DFT results

DFT (PBE) gives mercury oxide (P63mc, No. 186) a Debye temperature derived from elastic moduli of 112.3 K.
AM05 gives Pt2ThGe2 (P4/nmm, No. 129) (remark: doubtful: it includes the strain energy of another functional's geometry) a ΔEf of -0.96 eV per atom.
MACE-MPA-0 (machine-learned potential) gives SnMnN2 (C2/m, No. 12) a cell volume per atom of 12.0 A^3/atom.
DFT (PBE) predicts that PbSiGe2 (P3m1, No. 156) (-0.75% [0001] uniaxial strain) has an electronic density of states near the Fermi level (within about 0.2 eV) of 0.145 states/eV per atom, an E_strained − E_unstrained of 0.514 meV atom⁻¹ and a uniaxial stress σ (positive in tension) of -0.707 GPa.
SevenNet-0 (machine-learned potential) gives HfZr2TiSi8 (Cm) a bulk modulus K of 133 GPa.
DFT (LDA) predicts that D022 niobium trialuminide has an electronic density of states near the Fermi level (within about 0.2 eV) of 0.129 states/eV per atom.
DFT (PBEsol) predicts that CrNaSe2 (R-3m, No. 166) (uniaxial ε_[1-100] = +1.5%, ε⊥ = 0) has a calculated E_gap of 0.71 eV.
PBE+U predicts that FeCsBO3 (P212121, No. 19) has a maximum site-projected spin moment of 3.740 μ_B.
rigid-ion Morse (force field) predicts that zirconium orthogermanate (P4/nbm, No. 125) has a cell volume per atom of 10.4 A^3/atom. When ZrGeO4 (I41/a) is measured, the volume is 10.41 Å³/atom (diffraction).
HSE06@PBE gives Ga5AlP6 (Cm, No. 8) ((100) biaxial strain, ε∥ = +2%, ε⊥ = 0) a calculated min. direct gap of 2.128 eV.
DFT (r2SCAN) predicts that Hf2CaBaO6 (P4/mmm, No. 123) (pressurized to 6 GPa) has a cell volume per atom of 13.6 A^3/atom.
DFT (PBEsol) gives SiSn (Pmma, No. 51) ((100) biaxial strain, ε = -3.6%) a lattice constant a of 4.283 angstrom, a cell length b of 4.092 angstrom, a lattice constant c of 5.800 angstrom, a crystallographic density Dx of 4.795 g/cc, a mean NN distance of 2.478 angstrom and a min. Si–1NN distance of 2.419 angstrom.